B1 zinc oxide, (001)-plane biaxial strain: -0.8% by GW (G0W0@LDA) -> computed band-gap energy 2.63 eV; vs lab value: unstrained ZnO (P63mc): band gap = 3.44 eV (0 K)
VSe4 (No. 15) by rev-vdW-DF2 -> heat of formation -0.41 eV per atom
CrTi2Si6 (No. 21) by WC -> volume 13.2 Å3/atom
zirconium disulfide, isolated sheet, isotropic in-plane strain of +2% by r²SCAN -> elastic strain energy 8.541 meV/atom, average in-plane stress σ2D (+ tensile, − compressive) 1.808 N/m
B1 cesium chloride by PBEsol -> ε∞ (isotropic average) 2.505, isotropically averaged refractive index n(λ → ∞) 1.583, birefringence Δn (ne − no) 0.000; vs lab value: refractive index = 1.543 (rock-salt, at 486 nm, high-temperature phase); CsCl (phase not stated): electronic permittivity = 2.6 (from n squared)
AgLiB2Si2 (No. 164) by PET-OMat-S (machine-learned potential) -> heat of formation 0.14 eV per atom
ordered Cd0.5Zn0.5S0.75Se0.25 (No. 156), +0.5% strain applied along the [0001] axis by PBE+D4 -> elastic strain energy 0.136 meV/atom, uniaxial stress (+ tensile, − compressive) 0.438 GPa
α-quartz GeO2 (P3121), +0.75% uniaxial strain along [11-20] by PBE -> volume 14.4 Å3/atom; vs lab value: unstrained GeO2 (P3121): volume = 13.54 Å³/atom (298 K, diffraction)
Cd2TiSnO6 (R3), -2% biaxial strain in the (0001) plane by PBEsol -> volume 12.2 Å3/atom
Pt5PdGeSi5 (No. 25) by MACE-MPA-0 (machine-learned potential) -> bulk elastic modulus 178 GPa
ordered InGa0.5Al0.5O3 (No. 146) by SevenNet-l3i5 (machine-learned potential) -> volume 11.3 Å3/atom
VCdAsO6 (No. 2) by r²SCAN (remark: doubtful: it includes the strain energy of another functional's geometry) -> heat of formation -1.78 eV per atom
AlCoLa2O6 (No. 123) by PBE -> volume 11.2 Å3/atom
ordered Hf0.25Ti0.75O2 (No. 65), (001)-plane biaxial strain: -1% by PBEsol -> frequency of the lowest Γ-point optical mode (negative values denote imaginary frequencies) -65.86 1/cm, ε∞ (isotropic average) 7.064, isotropically averaged refractive index n(λ → ∞) 2.658
Al5CuPt2IrCo (No. 6) by PBEsol -> heat of formation -0.74 eV per atom
ordered BaZr0.5Ti0.5O3 (No. 225), (001)-plane biaxial strain: -2% by PBEsol -> computed band-gap energy 2.37 eV; vs lab value: unstrained BaZr0.5Ti0.5O3 (alloy, Pm-3m): band gap = 3.3 eV (diffuse reflectance)